Within r²SCAN+rVV10, formic acid (CH2O2) is found to have a Pugh ratio (K/G) of 1.74, a vl of 3.77 km/s, a shear wave velocity of 2.15 km/s, a Debye sound velocity vD of 2.39 km/s, a Debye temperature of 341 K and a minimum lattice thermal conductivity of 1.0 W/(m·K).
NiYGeSi [#63] was studied in r²SCAN (remark: metallic, and in good metals electrons carry most of the heat), where its Pugh ratio (K/G) equals 1.96, its vl equals 5.72 km/s, its shear wave velocity equals 3.15 km/s, its Debye sound velocity vD equals 3.51 km/s, its Debye temperature equals 409 K and its minimum lattice thermal conductivity equals 1.0 W/(m·K).
La2CaSb2 [#127] was studied in r²SCAN+rVV10 (remark: metallic, and in good metals electrons carry most of the heat), where its Pugh ratio (K/G) equals 1.53, its vl equals 4.19 km/s, its shear wave velocity equals 2.48 km/s, its Debye sound velocity vD equals 2.74 km/s, its Debye temperature equals 257 K and its minimum lattice thermal conductivity equals 0.50 W/(m·K).
V2ZrSe4 [#8] was studied in r²SCAN, where its Pugh ratio (K/G) equals 1.54, its vl equals 4.60 km/s, its shear wave velocity equals 2.71 km/s, its Debye sound velocity vD equals 3.00 km/s, its Debye temperature equals 323 K and its minimum lattice thermal conductivity equals 0.73 W/(m·K).
SnRuSc2C [#123] was studied in r²SCAN (remark: metallic, and in good metals electrons carry most of the heat), where its Pugh ratio (K/G) equals 2.05, its vl equals 5.92 km/s, its shear wave velocity equals 3.22 km/s, its Debye sound velocity vD equals 3.59 km/s, its Debye temperature equals 419 K and its minimum lattice thermal conductivity equals 1.1 W/(m·K).
Within r²SCAN, GaZn4Ag3La2 [#115] (remark: metallic, and in good metals electrons carry most of the heat) is found to have a Pugh ratio (K/G) of 6.70, a vl of 3.50 km/s, a shear wave velocity of 1.24 km/s, a Debye sound velocity vD of 1.40 km/s, a Debye temperature of 152 K and a minimum lattice thermal conductivity of 0.44 W/(m·K).
Within r²SCAN, Cs3Sb2(NO3)3F6 [C2/c] is found to have a Pugh ratio (K/G) of 2.39, a vl of 2.53 km/s, a shear wave velocity of 1.31 km/s, a Debye sound velocity vD of 1.47 km/s, a Debye temperature of 166 K and a minimum lattice thermal conductivity of 0.42 W/(m·K).
Within r²SCAN, CeBaO3 [#74] is found to have a Pugh ratio (K/G) of 2.45, a vl of 5.41 km/s, a shear wave velocity of 2.78 km/s, a Debye sound velocity vD of 3.11 km/s, a Debye temperature of 359 K and a minimum lattice thermal conductivity of 0.92 W/(m·K). Experimentally, CeBaO3 (Pnma) has a Debye temperature of 365 K (polycrystal, calorimetric, adiabatic calorimetry).
Within r²SCAN, Ir6MnMo [#123] (remark: metallic, and in good metals electrons carry most of the heat) is found to have a Pugh ratio (K/G) of 1.56, a vl of 5.62 km/s, a shear wave velocity of 3.30 km/s, a Debye sound velocity vD of 3.66 km/s, a Debye temperature of 450 K and a minimum lattice thermal conductivity of 1.2 W/(m·K).
La2Mn2Si2N [C2/m] was studied in r²SCAN (remark: metallic, and in good metals electrons carry most of the heat), where its Pugh ratio (K/G) equals 1.42, its vl equals 5.37 km/s, its shear wave velocity equals 3.24 km/s, its Debye sound velocity vD equals 3.58 km/s, its Debye temperature equals 401 K and its minimum lattice thermal conductivity equals 0.93 W/(m·K).
Be12W [#139] was studied in r²SCAN (remark: metallic, and in good metals electrons carry most of the heat), where its Pugh ratio (K/G) equals 0.88, its vl equals 9.17 km/s, its shear wave velocity equals 6.17 km/s, its Debye sound velocity vD equals 6.73 km/s, its Debye temperature equals 988 K and its minimum lattice thermal conductivity equals 2.9 W/(m·K).
CdSnGeAsP [P1] was studied in r²SCAN, where its Pugh ratio (K/G) equals 1.89, its vl equals 4.20 km/s, its shear wave velocity equals 2.34 km/s, its Debye sound velocity vD equals 2.60 km/s, its Debye temperature equals 268 K and its minimum lattice thermal conductivity equals 0.59 W/(m·K).
Within r²SCAN, Sm2Ru3Sn5 [I-43m] (remark: metallic, and in good metals electrons carry most of the heat) is found to have a Pugh ratio (K/G) of 2.90, a vl of 4.28 km/s, a shear wave velocity of 2.08 km/s, a Debye sound velocity vD of 2.34 km/s, a Debye temperature of 251 K and a minimum lattice thermal conductivity of 0.61 W/(m·K).
Within r²SCAN, TiZnO3 [#36] is found to have a Pugh ratio (K/G) of 2.51, a vl of 7.11 km/s, a shear wave velocity of 3.63 km/s, a Debye sound velocity vD of 4.06 km/s, a Debye temperature of 552 K and a minimum lattice thermal conductivity of 1.7 W/(m·K).
Pd3RhY4 [#25] was studied in r²SCAN (remark: metallic, and in good metals electrons carry most of the heat), where its Pugh ratio (K/G) equals 3.30, its vl equals 4.17 km/s, its shear wave velocity equals 1.94 km/s, its Debye sound velocity vD equals 2.18 km/s, its Debye temperature equals 232 K and its minimum lattice thermal conductivity equals 0.57 W/(m·K).
Ca4MgGa2 [R-3m] was studied in r²SCAN (remark: metallic, and in good metals electrons carry most of the heat), where its Pugh ratio (K/G) equals 2.20, its vl equals 4.33 km/s, its shear wave velocity equals 2.30 km/s, its Debye sound velocity vD equals 2.57 km/s, its Debye temperature equals 250 K and its minimum lattice thermal conductivity equals 0.53 W/(m·K).
Within r²SCAN, Bi2PdSe4O12 [#14] is found to have a Pugh ratio (K/G) of 1.93, a vl of 3.51 km/s, a shear wave velocity of 1.94 km/s, a Debye sound velocity vD of 2.17 km/s, a Debye temperature of 257 K and a minimum lattice thermal conductivity of 0.65 W/(m·K).
Au3Ba2Ge [#25] was studied in r²SCAN (remark: metallic, and in good metals electrons carry most of the heat), where its Pugh ratio (K/G) equals 2.79, its vl equals 2.85 km/s, its shear wave velocity equals 1.40 km/s, its Debye sound velocity vD equals 1.58 km/s, its Debye temperature equals 154 K and its minimum lattice thermal conductivity equals 0.34 W/(m·K).
Li2MoO6Te [#14] was studied in r²SCAN, where its Pugh ratio (K/G) equals 1.73, its vl equals 4.61 km/s, its shear wave velocity equals 2.63 km/s, its Debye sound velocity vD equals 2.93 km/s, its Debye temperature equals 378 K and its minimum lattice thermal conductivity equals 1.0 W/(m·K).
Al2VO7B2 [#155] was studied in r²SCAN+U, where its Pugh ratio (K/G) equals 2.55, its vl equals 8.13 km/s, its shear wave velocity equals 4.13 km/s, its Debye sound velocity vD equals 4.62 km/s, its Debye temperature equals 600 K and its minimum lattice thermal conductivity equals 1.7 W/(m·K).
Within r²SCAN, MgTi2Ir2 [P4/mbm] (remark: metallic, and in good metals electrons carry most of the heat) is found to have a Pugh ratio (K/G) of 3.13, a vl of 4.93 km/s, a shear wave velocity of 2.34 km/s, a Debye sound velocity vD of 2.63 km/s, a Debye temperature of 308 K and a minimum lattice thermal conductivity of 0.83 W/(m·K).
Within r²SCAN, Ba4SrCa4 [I4/mmm] (remark: metallic, and in good metals electrons carry most of the heat) is found to have a Pugh ratio (K/G) of 2.04, a vl of 2.61 km/s, a shear wave velocity of 1.42 km/s, a Debye sound velocity vD of 1.59 km/s, a Debye temperature of 124 K and a minimum lattice thermal conductivity of 0.21 W/(m·K).
AlGaHf [#65] was studied in r²SCAN (remark: metallic, and in good metals electrons carry most of the heat), where its Pugh ratio (K/G) equals 1.51, its vl equals 4.95 km/s, its shear wave velocity equals 2.93 km/s, its Debye sound velocity vD equals 3.25 km/s, its Debye temperature equals 374 K and its minimum lattice thermal conductivity equals 0.90 W/(m·K).
RuLaCa2C4 [#12] was studied in r²SCAN (remark: metallic, and in good metals electrons carry most of the heat), where its Pugh ratio (K/G) equals 3.14, its vl equals 4.92 km/s, its shear wave velocity equals 2.33 km/s, its Debye sound velocity vD equals 2.62 km/s, its Debye temperature equals 304 K and its minimum lattice thermal conductivity equals 0.81 W/(m·K).